1. MnFe2Co(110) surface (#99), 7.9 Å slab: PBEsol work function 4.88 eV
2. A15 Ta: PBEsol calculated band-gap energy 0.00 eV [experiment: Ta (Im-3m): band gap 0 eV (a metal, no gap)]
3. TaW2C3 (#187), neutral Ta on the W site, 24 atoms per supercell: r2SCAN mean radial shift ⟨Δr⟩ of the defect's first neighbours (negative if inward) 0.032 Å, maximum host-atom displacement Δr_max 0.036 Å
4. SnGe2 (#156), In replacing Sn (site 2 of 2), on 1 of 8 sublattice sites: PBE (remark: doubtful: it includes the strain energy of another functional's geometry) energy of substitution 0.24 eV